Simulation summary

We ran GW (G0W0@PBE) on CdBaF<sub>4</sub> (R-3m) and found that its calculated band gap is 6.5 eV. When tungsten trisulfide (P2<sub>1</sub>/c) is calculated with DFT (PBE), the mean distance between the S site and its first-shell neighbors is 2.286 Å. When VZr (Pm-3m) is calculated with MACE-MPA-0 (machine-learned potential), the cell volume per atom is 19 A^3/atom. In experiments on unstrained SiO2 (P3121), the volume is 12.56 Å³/atom (diffraction). We ran Tersoff (force field) on alpha-quartz SiO2 (P3221) (+1% biaxial strain in the (0001) plane) and found that its cell volume per atom is 14 A^3/atom. When Ti<sub>2</sub>N<sub>2</sub>O (Cmc2<sub>1</sub>) is calculated with MACE-MPA-0 (machine-learned potential), the heat of formation is -1.9 eV/atom. We ran DFT (PBEsol) on SnSi4C5 (R3m) (+3% uniaxial strain along [11-20], other dimensions held) and found that its calculated band gap is 0.8 eV. We ran DFT (PBEsol) on Al<sub>2</sub>BiLaO<sub>6</sub> (P4/mmm) and found that its m<sub>e</sub>* is 0.41 m₀. When TiO2 (P3221) (on the lattice of GeO2) is calculated with DFT (PBEsol), the lowest optical-branch frequency at the BZ center (negative for an imaginary mode) is 112.3 cm-1. We ran DFT (PBEsol) on Ga<sub>2</sub>PAs (Pm) and found that its cell volume per atom is 21 A^3/atom. We ran optB86b-vdW on VAs2 (P6222) and found that its calculated band gap is 0.0 eV. We ran DFT (r2SCAN) on Cu3Ag3Sn2 (Pmm2) (remark: doubtful: it includes the strain energy of another functional's geometry) and found that its heat of formation is 0.1 eV/atom. We ran PET-MAD-S 1.6+D3(BJ) (machine-learned potential) on Bi<sub>2</sub>Sb<sub>2</sub>S<sub>3</sub>Te<sub>3</sub> (Cm) and found that its lowest optical-branch frequency at the BZ center (negative for an imaginary mode) is 33.07 cm-1. Experimentally, AlB12C2 (R-3m) has a = 5.63, c = 12.29 Å (rhombohedral, hexagonal axes). When AlB<sub>12</sub>C<sub>2</sub> (R-3m) is calculated with DFT (PBEsol), the crystallographic density D<sub>x</sub> is 2.610 g/cm3, the mean distance to the closest neighbouring atom is 1.671 Å and the unit-cell parameter a is 5.608 Å. When Ni<sub>3</sub>PtGeSi<sub>3</sub> (Pm) (ε<sub>biax</sub> = +1.5% in the (010) plane) is calculated with DFT (PBEsol), the unit-cell parameter a is 5.346 Å, the unit-cell parameter b is 3.366 Å, the lattice parameter c is 5.817 Å, the crystallographic density D<sub>x</sub> is 8.377 g/cm3, the mean distance to the closest neighbouring atom is 2.326 Å and the minimum first-shell distance around Ge is 2.306 Å. We ran rSCAN on Al<sub>2</sub>SiO<sub>5</sub> (Pnma) (at the lattice parameters of Ga<sub>2</sub>SiO<sub>5</sub>) and found that its orientationally averaged effective hole mass (harmonic average) is 2.696 m₀. When PdAu7 (Fm-3m) is calculated with DFT-LDA, the density of electronic states g(E) within roughly 0.2 eV on either side of the Fermi level is 0.302 states/eV per atom. When a 2D form of H<sub>2</sub>ZnO<sub>2</sub> (+1% equibiaxial in-plane strain) is calculated with PBE+D3, the lowest optical-branch frequency at the BZ center (negative for an imaginary mode) is 206.6 cm-1. When rock-salt lithium chloride (ε<sub>biax</sub> = +4.5% in the (110) plane) is calculated with DFT-LDA, the E<sub>strain</sub> is 15.39 meV/atom and the ⟨σ<sub>∥</sub>⟩ (tension positive) is 3.343 GPa. When a sheet of PbHgSe2 (-1.5% biaxial strain in its plane) is calculated with DFT (r2SCAN), the mean distance to the closest neighbouring atom is 2.694 Å, the thickness between the outermost atoms is 5.265 Å, the minimum first-shell distance around Hg is 2.558 Å and the distance from mercury to the furthest atom in its first coordination sphere is 2.558 Å. We ran PBE+D3(BJ) on MoSeTe (P-6m2) (remark: without LO-TO splitting) and found that its highest Γ-point phonon frequency is 336 cm-1. We ran TPSS on Cd<sub>3</sub>S<sub>2</sub>Se (Cm) and found that its m<sub>e</sub>* is 0.12 m₀. We ran DFT (PBEsol) on RhCo (P-6m2) (+0.5% biaxial strain in the (11-20) plane) and found that its cell volume per atom is 12 A^3/atom. We ran DFT (PBEsol) on MnNi (P4/mmm) (at the lattice parameters of PtMn) (remark: doubtful: the run may have ended in a false, metastable or unconverged electronic or spin state) and found that its density of electronic states g(E) within roughly 0.4 eV on either side of the Fermi level is 0.884 states/eV per atom and its largest local spin magnetic moment μ<sub>spin</sub> is 3.542 Bohr magnetons. We ran r2SCAN+rVV10 on TiHf<sub>3</sub>O<sub>8</sub> (P-4m2) (at the lattice parameters of Hf<sub>3</sub>ZrO<sub>8</sub>) and found that its m<sub>e</sub>* is 1.40 m₀.